Computed values

compound; space group; case; experimental value; theory; ionization potential [eV]
rock-salt LiCl; Fm-3m; (001) surface, 7.6 Å film; -; LDA; 7.17
cesium lead tribromide (CsPbBr3); I4/mcm; (100)-oriented surface, film thickness 15.9 Å; CsPbBr3 (orthorhombic perovskite, Pnma): ionisation energy 5.61 eV (film, UPS); LDA; 5.85